La2Sc4Ge3O2 [I4/mmm], (101) face, film 8.4 angstroms in thickness / DFT-HSE06 / work function: 2.62 eV
IrCo4Ag3 [P3m1], (11-20) face, film 6.7 angstroms in thickness / DFT-r2SCAN / average nearest-neighbour interatomic distance: 2.506 Å / slab thickness between the outermost nuclei: 6.033 Å / minimum atomic pair distance r_min: 2.277 Å
CuBS2 [I-42d] / DFT-HSE06 / theoretical largest energy gap near the Fermi level: 2.786 eV / theoretical energy gap between occupied and unoccupied states: 2.786 eV; vs experiment: optical gap 3.61 eV (at an unstated temperature, by diffuse reflectance, on a powder)
CsMg4SbBi2 [P4/mmm], neutral Bi interstitial, 32-atom cell / vdW-DF-C09 (remark: doubtful) / total magnetic moment per cell: 0.148 μB / max. atomic spin moment m_s: 0.014 μB